Formula & Space group & System & measured & Method & Remark & Result \\
\hline
Hf15TcO32 & No. 8 & - & - & DFT-HSE06 & - & calculated band gap 3.1 eV \\
CrNb$_2$Ti$_8$Sb$_5$ & No. 97 & - & - & DFT-r2SCAN & - & shear modulus 63 GPa; Young's modulus 162 GPa \\
double perovskite TiMnLa$_2$O$_6$ & - & - & - & DFT-r2SCAN & - & shear modulus 71 GPa; Young's modulus 186 GPa \\
WYN$_2$ & No. 2 & - & - & DFT-r2SCAN & - & density 10.53 g/cm³; cohesive energy 6.49 eV/atom \\
Ni$_4$CuLa$_5$Sr$_5$O$_{20}$ & No. 1 & - & - & DFT-r2SCAN & - & volume 13 Å³/atom \\
RuLaGe & No. 129 & - & - & DFT-r2SCAN & - & net magnetic moment 0.0 μB/atom \\
Rh$_3$HfC & No. 221 & - & - & r2SCAN+rVV10 & - & density 12.21 g/cm³; energy above competing phases 321 meV/atom; cohesive energy 6.74 eV/atom; states at Fermi level 1.06 per eV per atom \\
orthorhombic YF3 & Pnma & Li on Y's site & - & r2SCAN, against HSE06's band edges & - & defect's deepest level, from the nearer band edge 3.04 eV; peak of the defect's emission 4.51 eV; defect's classical barrier to capture 1.88 eV \\
ordered Mg$_{0.5}$Hg$_{0.5}$Se(010) slab & No. 31 & - & - & r2SCAN+rVV10 & - & surface energy 0.3 J/m2 \\
BaZnO$_2$ (barium zincate) & No. 63 & - & - & DFT-r2SCAN & - & density 6.29 g/cm³; energy above competing phases 6 meV/atom; cohesive energy 4.55 eV/atom \\
pyrochlore Lu2V2O7 & Fd-3m & - & - & r2SCANh & - & calculated least direct gap 1.56 eV; density 7.77 g/cm³; energy above competing phases 39 meV/atom \\
Bi$_8$Ga$_{15}$TiP$_8$(011) slab & No. 5 & - & - & r2SCAN+rVV10 & - & surface energy 0.7 J/m2 \\
Rh$_2$NiHf(101) slab & No. 123 & - & - & DFT-r2SCAN & - & surface energy 2.4 J/m2 \\
Hg$_3$Sr$_4$Sb & No. 139 & - & - & DFT-r2SCAN & - & shear modulus 19 GPa; Young's modulus 49 GPa \\
thortveitite-type magnesium pyroarsenate & - & - & volume 11.77 Å³/atom (diffraction) & DFT-r2SCAN & - & volume 12 Å³/atom \\
Cu2InAlSe4 & I-4 & - & - & HSEsol & - & calculated band gap 1.5 eV \\
In$_3$Hg$_3$Sc$_2$ & No. 47 & - & - & r2SCAN+rVV10 & - & shear modulus 35 GPa; Young's modulus 91 GPa \\
Ca3AgAl3Ge2 & P-62m & - & - & r2SCAN+rVV10 & - & formation energy -0.6 eV/atom \\
Sc$_4$SeS$_4$ & No. 87 & wavelength: 633, thickness: 10 & - & DFT-r2SCAN & - & redness a* -10; yellowness b* -13; chroma C* 16; share of sunlight that a flat surface absorbs 60 %; transmittance of daylight through a film 10 nm thick 82 %; width of the hyperbolic range of photon energy 0.00 eV \\
Li4F3 & P4/nmm & - & - & DFT-r2SCAN & - & volume 11 Å³/atom \\
ordered Mg$_{0.5}$Cd$_{0.5}$S & No. 115 & - & - & DFT-r2SCAN & - & formation energy -1.2 eV/atom \\
Mg2GaAsN4 & Pmn21 & (120) surface & - & DFT-r2SCAN & - & surface energy 1.5 J/m2 \\
SrCuBi & P63/mmc & - & - & DFT-PBEsol & - & net magnetic moment 0.0 μB/atom \\
Bi4GeTe7 & P-3m1 & (0001) surface & - & band alignment in G0W0 (on r2SCAN's bands) & - & ionisation energy by G0W0 5.66 eV; electron affinity by G0W0 at the most stable face 4.62 eV \\
ReTe2 & P-1 & Os on Te's site & - & the study of a defect in HSE06 (with r2SCAN+rVV10's lattice and size correction) & - & defect's donor level by HSE06, below the conduction-band bottom 0.78 eV; defect's acceptor level by HSE06, above the valence-band top 0.74 eV; defect's deepest level by HSE06, from the nearer band edge 0.12 eV \\
BaSr$_2$P$_2$O$_8$ & No. 160 & - & - & DFT-HSE06 & - & calculated band gap 7.3 eV \\
Mg3Zn2Te5 & I-4m2 & - & - & a search for surface states (r2SCAN+rVV10) & may differ on a face or cut of like energy & calculated reach of empty surface states into the gap 0.00 eV; calculated reach of filled surface states into the gap 0.00 eV; calculated part of the gap that surface states fill 0.00 eV \\
AgYBaSe$_3$(130) slab & No. 63 & - & - & r2SCAN+rVV10 & - & surface energy 0.6 J/m2 \\
Au$_2$Zr & No. 139 & - & - & DFT-r2SCAN & - & formation energy -0.6 eV/atom \\
AgCu$_2$La$_2$(201) slab & No. 127 & - & - & DFT-r2SCAN & - & surface energy 0.9 J/m2 \\
AuPd$_3$Ca$_2$ & No. 166 & - & - & DFT-r2SCAN & - & volume 19 Å³/atom \\
ScKHBP$_2$O$_9$ & No. 2 & - & - & DFT-r2SCAN & - & depth of the self-trapped hole's level 3.34 eV; hole self-trapping energy 0.90 eV \\